Simulation summary

| Compound | Symmetry | System | lab value | Functional | Remark | Result |
|---|---|---|---|---|---|---|
| Cl1 Cu1 Lu1 N1 | P3m1 | - | - | DFT (PBE) | - | lowest optical phonon frequency at Γ (imaginary shown as negative) -76.19 cm⁻¹ |
| cubic perovskite yttrium monoaluminate | - | - | YAlO3 (perovskite, Pnma): formation enthalpy = -1813.4 kJ/mol (298 K) | DFT (r2SCAN) | doubtful: it includes the strain energy of another functional's geometry | formation energy -3.50 eV per atom |
| In3Ag5O4 | C2/m | - | - | SevenNet-0 (machine-learned potential) | without LO-TO splitting | ω<sub>max</sub>(Γ) 471 cm⁻¹ |
| C6 Si5 Zr1 | R3 | - | - | DFT (PBE) | - | V/N 11.3 A^3/atom |
| Ga3 S2 Se1 | C2/m | +1.6% (010) biaxial strain | - | PBE+D3(BJ) | - | hole effective mass m<sub>h</sub>* harmonically averaged over directions 0.358 mₑ; energy difference ΔE with respect to the unstrained lattice 2.473 meV per atom; average in-plane stress (σ<sub>xx</sub> + σ<sub>yy</sub>)/2 (tensile > 0) 1.061 GPa |
| nickel dichloride | C2/m | - | - | rSCAN | not the ground state | net magnetic moment μ 0.00 μB/atom |
| Mo4 Nb1 | Fmmm | - | - | PET-MAD-S 1.6 (machine-learned potential) | - | bulk elastic modulus 166 GPa |
| 2H-zinc(II) sulfide | - | +2.4% uniaxial deformation along [11-20] | unstrained ZnS (F-43m): highest zone-centre phonon = 277 cm⁻¹ (Raman scattering at room temperature) | PET-OMAD-S (machine-learned potential) | without LO-TO splitting | ω<sub>max</sub>(Γ) 335 cm⁻¹ |
| TaCu | R-3m | - | - | PET-OMat-S (machine-learned potential) | - | G<sub>VRH</sub> 28.06 GPa; VRH-averaged elastic modulus E 79.64 GPa; C11 210.6 GPa; C12 160.7 GPa; C13 118.9 GPa; C33 259.4 GPa |
| Si2 Ta1 Ti1 | P-6m2 | ε = +2.4% along [001], all other strain components zero | - | MACE-MPA-0 (machine-learned potential) | without LO-TO splitting | ω<sub>max</sub>(Γ) 230 cm⁻¹ |
| Hg1 N1 Se3 | C2/m | - | - | PBE+D3(BJ) | - | average DOS within approximately ±0.2 eV of the Fermi level 0.385 states/eV per atom |
| ordered AlSe<sub>0.5</sub>S<sub>0.5</sub> | R3m | - | - | DFT-LDA | without LO-TO splitting | ω<sub>max</sub>(Γ) 480 cm⁻¹ |